formula  space group  case  observed  functional  remark  ω_max(Γ) [cm^-1]
Cd2 Hg1 S1 Te2  P3m1  -  -  PBE  without LO-TO splitting  244
HfZr3S8  P-4m2  -  -  r²SCAN+D3(BJ)  without LO-TO splitting  388
willemite-II trisilicon tetranitride  -  -  Si3N4 (P63/m): highest zone-centre phonon 1047 cm⁻¹ (Raman)  PBEsol  without LO-TO splitting  922
As3 Ga2 In1  I-4m2  +2.4% biaxial strain in the (001) plane  -  PBE+D3(BJ)  without LO-TO splitting  246
ScInN2  R-3m  -  -  LDA  without LO-TO splitting  594
Al2 Pt3 Ti1  P-3m1  -  -  PET-OMat-S (machine-learned potential)  without LO-TO splitting  314
orthorhombic ferrous disulfide  -  -1% biaxial strain in the (001) plane  unstrained FeS2 (Pnnm): highest zone-centre phonon 455 cm⁻¹ (Raman scattering)  LDA  without LO-TO splitting  507
ordered In0.5Al0.5P0.5As0.5  R3m  -1.5% biaxial strain in the (0001) plane  -  GFN1-xTB (tight binding)  without LO-TO splitting  406
hexagonal BaTiO3  P63/mmc  -1% uniaxial strain along [1-100]  unstrained BaTiO3 (P4mm): highest zone-centre phonon 519 cm⁻¹ (polycrystal, Raman)  rigid-ion Morse (force field)  without LO-TO splitting  825
ordered Mg0.5Cd0.5Se0.25Te0.75  C2  -  -  PBEsol  without LO-TO splitting  272
In1 Li1 O1  P4/mmm  -  -  PBE  without LO-TO splitting  360
Co6IrNi  P-6m2  -  -  PET-OMat-S (machine-learned potential)  without LO-TO splitting  264
Al1 Ga2 N2 Sb1  P3m1  -  -  PET-MAD-S 1.6 (machine-learned potential)  without LO-TO splitting  717
C1 Mg2 O6 Si1  R32  -  -  SevenNet-l3i5+D3(BJ) (machine-learned potential)  without LO-TO splitting  1311
manganese monoselenide (MnSe)  Fm-3m  -  -  PBE  without LO-TO splitting  158
Nb2 O6 Sr1 Ta1  Amm2  -  -  SevenNet-l3i5 (machine-learned potential)  without LO-TO splitting  633